| Crystal | Space group | System | Theory | Remark | Result | lab value |
|---|---|---|---|---|---|---|
| ZrMoN2 | P-3m1 | +3% biaxial strain in the (11-20) plane | r2SCAN+D3(BJ) | - | volume 11.4 Å3/atom | - |
| MgAg | P3m1 | - | SevenNet-0 (machine-learned potential) | - | G_VRH 17.43 GPa; VRH-averaged elastic modulus E 47.34 GPa; C11 73.48 GPa; C12 47.47 GPa; C13 40.90 GPa; C33 97.28 GPa | - |
| Li6MgCl8 | Fm-3m | -2.25% biaxial strain in the (110) plane | LDA | - | crystal density 2.402 g/cc; average nearest-neighbor distance ⟨dNN⟩ 2.438 angstrom; shortest bond length from Mg to its first coordination sphere 2.433 angstrom; distance from magnesium to the furthest atom in its first coordination sphere 2.445 angstrom; lattice strain perpendicular to the (110) planes 1.507 % | - |
| CuAlCl2Br2 | Cm | +2% uniaxial strain parallel to [010] | PET-OMat-S+D3(BJ) (machine-learned potential) | - | volume 23.2 Å3/atom | - |
| B3As2Sb | Imm2 | ordered variant in Cm | PET-MAD-S 1.6 (machine-learned potential) | - | energy relative to the Imm2 ordering -0.001 meV per atom | - |
| NbV2MoS6 | R3 | +1.5% equibiaxial strain in (0001) | PBEsol | - | density of states within about 0.2 eV of the Fermi energy 0.654 states/eV per atom; DOS spin polarization near EF 22.69 %; maximum local spin moment 0.703 μ_B; energy relative to the unstrained structure 1.608 meV per atom; average in-plane stress (tensile positive) 1.314 GPa | - |
| SbBN2 | P3m1 | - | PBE+SOC | - | calculated energy gap 0.00 eV | - |
| MgZn3Te4 | I-42m | - | HSE06@PBE | - | calculated minimum direct band gap 2.326 eV | MgZn3Te4 (alloy, F-43m): band gap 2.4 eV (UV-vis-NIR transmittance) |
| YNMO (Y2NiMnO6) | P-6m2 | - | PBE | - | calculated energy gap 0.00 eV | Y2NiMnO6 (monoclinic B-site ordered double perovskite, P21/c): band gap 1.68 eV (ceramic, UV-visible absorption) |
| YSc4N5 | R-3m | -0.5% uniaxial strain parallel to [0001] | MACE-MPA-0+D3(BJ) (machine-learned potential) | - | volume 11.8 Å3/atom | - |
| Ta3Zr2C5 | I4/mmm | - | LAK | - | calculated energy gap 0.00 eV | - |
| InGaS2 | P-3m1 | - | PET-OMat-S+D3(BJ) (machine-learned potential) | - | lowest Γ-point phonon frequency excluding acoustic modes (imaginary reported as negative) 21.97 cm⁻¹ | - |
| Be4SeS3 | P-43m | - | PBEsol | - | G_VRH 62.71 GPa; VRH-averaged elastic modulus E 153.4 GPa; C11 152.2 GPa; C12 62.39 GPa; C44 78.44 GPa | - |
| Ga2AsSb | Pmm2 | - | MACE-MPA-0 (machine-learned potential) | - | volume 26.7 Å3/atom | - |
| PtMnSb | I-4m2 | - | PBEsol | not the ground state | crystal density 10.57 g/cc; average nearest-neighbor distance ⟨dNN⟩ 2.667 angstrom; lattice constant a 4.384 angstrom; lattice constant c 6.079 angstrom; ⟨dNN⟩ (Pt site, 8-fold coordination) 2.667 angstrom | PtMnSb (C1b, F-43m): density 10.38 g/cm³ (slowly cooled from 850 C, ordered) |
| GeSb2Te4 | - | sheet, -0.5% uniaxial strain in its plane, at right angles to a shortest lattice vector | r2SCAN | doubtful | conduction band minimum below the vacuum level 4.15 eV | - |